{"formula": "ordered Ga0.5Al0.5N", "sg": "R-3m", "xc": "r²SCAN", "calculated E_gap [eV]": 3.0}
{"formula": "α-Ti", "sg": "P6_3/mmc", "case": "at 12 GPa", "xc": "PET-MAD-S 1.6 (machine-learned potential)", "cell volume per atom [Å³ per atom]": 16, "observed": "Ti (P63/mmc) at ambient pressure: volume = 17.64 Å³/atom (diffraction)"}
{"formula": "AlB2N3", "sg": "I-4m2", "case": "+1.6% biaxial strain in the (001) plane", "xc": "PBE+D3(BJ)", "electron band mass [m0]": 0.39}
{"formula": "Cu3Au-type Pt3Sn", "xc": "PW91", "DOS near EF (about ±0.2 eV) [states/eV per atom]": 0.291, "avg. Fermi velocity vF [10⁵ m/s]": 3.164}